First-principles data

optB88-vdW run on Ti3MoN2 (C2) finished: density of states within about 0.4 eV of the Fermi level = 0.717 states/eV per atom
Stillinger-Weber (force field) run on zinc-blende GaN (110) surface (F-43m, #216), thickness t = 9.6 Å finished: surface energy = 2.42 J/m2
GGA-PBE run on TiNb2TaC4 (P2/m, #10), Hf-on-Nb substitution (site 1 of 2), with 25% hafnium finished: density of states within about 0.4 eV of the Fermi level = 0.326 states/eV per atom
GGA-PBE run on beta-Si3N4 (0001) surface, thickness t = 7.3 Å finished: electron affinity = 3.97 eV [experimental value: Si3N4 (amorphous): electron affinity = 2.1 eV]
GGA-PBE run on Ag4WO4 (001) surface (I4/mmm, #139), thickness t = 7.3 Å finished: electron affinity = 4.90 eV
rev-vdW-DF2 run on HfTiGe2Si2 (F222, #22), Zr-on-Ti substitution, site fraction 1/6 (remark: doubtful: it includes the strain energy of another functional's geometry) finished: substitution energy = -0.40 eV
PET-MAD-S 1.6 (machine-learned potential) run on Sn3Ge4C (P-43m, #215) finished: volume = 23.6 Å³/atom
LDA run on Hf2CN (P4/mmm, #123) finished: volume = 11.6 Å³/atom
GGA-PBE run on Sc3Al2N5 (R-3m, #166), neutral Al-on-Sc antisite defect (site 2 of 2), periodic cell with 40 atoms finished: mean outward shift of the defect site's first shell of neighbours = -0.068 Å, largest shift of a host atom = 0.084 Å
r²SCAN run on W2MoS4Se2, two-dimensional (2D) nanosheet finished: formation energy = -0.83 eV/atom
r2SCAN+D3(BJ) run on Bi2Te3 (R-3m), sheet, 2 layers finished: calculated smallest direct gap = 0.777 eV [experimental value: bulk Bi2Te3 (R-3m): smallest direct gap = 0.18 eV]
r2SCAN+rVV10 run on Cd2TeSe (P-4m2), V substituting for Cd, 1 in 16 finished: net spin moment of the cell = 3 μB, largest spin moment on one atom = 2.414 μB
r²SCAN run on ScInO3 (R3c), neutral Cu interstitial, 40-atom cell finished: calculated widest gap near the Fermi level = 1.656 eV, calculated gap between filled and empty levels = 0.000 eV
GGA-PBEsol run on TaCo2Al (P4/mmm), (110) surface, 5.9 Å film finished: mean distance to the nearest neighbour = 2.489 Å, distance between the film's outermost nuclei = 4.347 Å, shortest distance between two atoms = 2.437 Å
r²SCAN run on Li2TaNbO6 (R3, #146) finished: volume = 10.7 Å³/atom
GGA-PBE run on CdTe (110) surface, thickness t = 11.7 Å finished: electron affinity = 4.03 eV [experimental value: CdTe (F-43m): electron affinity = 4.28 eV (p-type)]
HSE06 run on MgZnO2 (11-20) surface (R-3m, #166), thickness t = 9.1 Å finished: calculated smallest direct gap = 2.574 eV [experimental value: MgZnO2 (alloy, P63mc): band gap = 4.5 eV (film)]
r²SCAN run on rock-salt GdSb, neutral Gd interstitial, supercell size: 32 atoms, chemical potential limit: Sb-rich (remark: doubtful: it includes the strain energy of another functional's geometry) finished: formation energy = 6.85 eV
r²SCAN run on Bi13O20 (I23, #197) (remark: doubtful: the average over energy may be far from the value at the Fermi level itself, and can even change the other way) finished: density of states within about 0.4 eV of the Fermi level = 0.085 states/eV per atom
HSE06@PBE run on Ge2SeS (Pmc21) finished: calculated band gap = 1.49 eV [experimental value: Ge2SeS (alloy, Pnma): band gap = 1.28 eV (optical absorption)]
GGA-PBEsol run on Ti2CrN3 (010) surface (Immm, #71), thickness t = 4.2 Å (remark: doubtful: it includes the strain energy of another functional's geometry) finished: surface energy = 1.39 J/m2
PW91 run on Fe (110) surface (Fm-3m, #225), thickness t = 6.0 Å (remark: doubtful) finished: density of states within about 0.2 eV of the Fermi level = 2.059 states/eV per atom
HSE06@PBE run on β-Ga2O3 (C2/m), (100) surface, 11.9 Å film finished: calculated band gap = 3.95 eV [experimental value: bulk Ga2O3 (β, C2/m): optical gap = 4.7 eV (single crystal, (100) face, UV transmission)]
PET-OMat-S+D3(BJ) (machine-learned potential) run on In3AlP4 (11-20) surface (P3m1, #156), thickness t = 6.1 Å finished: surface energy = 0.81 J/m2